According to HSE06, the Mo4VGe3 (101) surface in I4/mcm (4.3 Å thin film) (remark: doubtful: it includes the strain energy of another functional's geometry) has a surface energy γ of 1.77 J m-2. At the HSE06 level, the Ba_i^{0} defect in AlMg3Ba2Ge4 in P-4m2 (pure-element reservoirs, 30-atom supercell) (remark: doubtful: it includes the strain energy of another functional's geometry) shows a formation enthalpy of 3.60 eV. According to WC, the V_In^{0} defect (12-fold site) in InCuAg4 in Cm (simulation box of 36 atoms) has a mean density of states in a window of roughly ±0.4 eV centred on EF of 0.286 states/eV per atom. At the AM05 level, the Hg_In defect in delafossite InAgO2 in R-3m (substituted fraction x = 1/7) (remark: doubtful) shows a cell spin magnetic moment of 0.982 μB. At the HSE06 level, SiGe3C4 in Amm2 shows a calculated bandgap of 2.98 eV. At the r2SCAN level, Cs2LiYI6 in Fm-3m shows an a of 12.01 Å. According to HSE06, the (10-10) surface of Y3Ag3Si2Ge in P-62m (12.1 Å film) has a calculated bandgap of 0.00 eV. At the r2SCAN level, the Bi2Te2Se (010) surface in P2_1/m (8.7 Å thin film) (remark: doubtful: the cells may differ in a second way, such as a distortion that only some of them made, so their differences needn't come from the stated change) shows a calculated bandgap of 0.86 eV. In experiments on bulk Bi2Te2Se (kawazulite, rhombohedral tetradymite-type, R-3m), the band gap is 0.28 eV (295 K, infrared transmission).